[DFT-r2SCAN] ZrNiSi4 (R-3m), on the lattice of TiNiSi4: density of states within about 0.2 eV of the Fermi level = 0.229 states/eV per atom
[r2SCAN+SOC] Ti2W5 (R-3m): density of states within about 0.2 eV of the Fermi level = 0.810 states/eV per atom
[DFT-PBEsol] AsLu2Te (#166): density of states within about 0.2 eV of the Fermi level = 0.342 states/eV per atom, mean Fermi velocity = 6.617 10⁵ m/s, shear modulus (Hill average) = 48.39 GPa, Young's modulus (Hill average) = 120.4 GPa, elastic constant C11 = 140.6 GPa, elastic constant C12 = 38.40 GPa
[OFR2] osmium disilicide (OsSi2) (#225): density of states within about 0.2 eV of the Fermi level = 0.654 states/eV per atom, mean Fermi velocity = 6.411 10⁵ m/s
[DFT-HSE06] molybdenum diphosphide (MoP2) (#12): density of states within about 0.2 eV of the Fermi level = 0.122 states/eV per atom
[DFT (LDA)] MgYZn4 (#71): density of states within about 0.2 eV of the Fermi level = 0.460 states/eV per atom
[DFT-HSE06] CdPb2SnTe4 (#99), ε_biax = -2.4% in the (110) plane: density of states within about 0.2 eV of the Fermi level = 0.049 states/eV per atom, energy relative to the unstrained cell = 14.95 meV/atom, mean in-plane stress, positive in tension = -3.295 GPa
[DFT-PBEsol] CaGePt (#194): density of states within about 0.2 eV of the Fermi level = 0.492 states/eV per atom, Drude plasma energy (mean over directions) = 5.566 eV, Drude plasma energy (in the basal plane) = 5.756 eV, Drude plasma energy (along c) = 5.164 eV, resistivity times mean free path, ρλ (mean over directions) = 11.89 10⁻¹⁶ Ω m², resistivity times mean free path, ρλ (in the basal plane) = 11.70 10⁻¹⁶ Ω m²
[optB86b-vdW] BaMg2PtSi (#107): density of states within about 0.2 eV of the Fermi level = 0.457 states/eV per atom
[r2SCAN+SOC] C2NbSi (#160): density of states within about 0.2 eV of the Fermi level = 0.444 states/eV per atom, mean Fermi velocity = 3.360 10⁵ m/s
[DFT-HSE06] CuMo2Rh (#25): density of states within about 0.2 eV of the Fermi level = 0.525 states/eV per atom, mean Fermi velocity = 5.311 10⁵ m/s
[HSEsol] Co4MgY (#216): density of states within about 0.2 eV of the Fermi level = 0.319 states/eV per atom, spin polarisation near the Fermi level = 22.08 %, largest spin moment on one atom = 1.840 μB [experimental value: ordered moment = 1 μB (for Co, spontaneous magnetization per Co atom)]
[DFT-PBEsol] AgCaGe (#194) (remark: doubtful): density of states within about 0.2 eV of the Fermi level = 0.430 states/eV per atom
[HSEsol] CuIn3La (#107): density of states within about 0.2 eV of the Fermi level = 0.274 states/eV per atom
[r2SCAN+rVV10] CCrFe2Sn (#123), under uniaxial strain of -3% in the [001] direction: density of states within about 0.2 eV of the Fermi level = 0.727 states/eV per atom, spin polarisation near the Fermi level = -42.41 %, largest spin moment on one atom = 2.255 μB
[AM05] Ag2PbS4Sr (#121), under uniaxial strain of -1.5% in the [100] direction: density of states within about 0.2 eV of the Fermi level = 0.568 states/eV per atom
[DFT-r2SCAN] CuIrRhTi (#47): density of states within about 0.2 eV of the Fermi level = 0.848 states/eV per atom, mean Fermi velocity = 2.920 10⁵ m/s, Drude plasma energy (mean over directions) = 4.303 eV, resistivity times mean free path, ρλ (mean over directions) = 9.133 10⁻¹⁶ Ω m²
[LAK] infinite-layer SrCuO2 (P4/mmm), +1.6% biaxial strain in the (001) plane: density of states within about 0.2 eV of the Fermi level = 0.183 states/eV per atom, mean Fermi velocity = 6.667 10⁵ m/s
[DFT-r2SCAN] L12 Pd3Ti, ε_biax = +1.5% in the (111) plane (remark: doubtful: the average over energy may be far from the value at the Fermi level itself, and can even change the other way): density of states within about 0.2 eV of the Fermi level = 0.544 states/eV per atom
[rSCAN] HfInIrRh (#119): density of states within about 0.2 eV of the Fermi level = 0.240 states/eV per atom, mean Fermi velocity = 7.873 10⁵ m/s
[r2SCAN-L] In5N4P (#160), -2.25% [0001] uniaxial strain, lateral dimensions fixed: density of states within about 0.2 eV of the Fermi level = 0.069 states/eV per atom
[AM05] BaCu2B2 (I4/mmm): density of states within about 0.2 eV of the Fermi level = 0.347 states/eV per atom
[HISS] Mo2W (#123), lattice parameters set to TaMo2 values: density of states within about 0.2 eV of the Fermi level = 0.363 states/eV per atom
[rMS-RPBEl] BaCu4Sr (#191): density of states within about 0.2 eV of the Fermi level = 0.444 states/eV per atom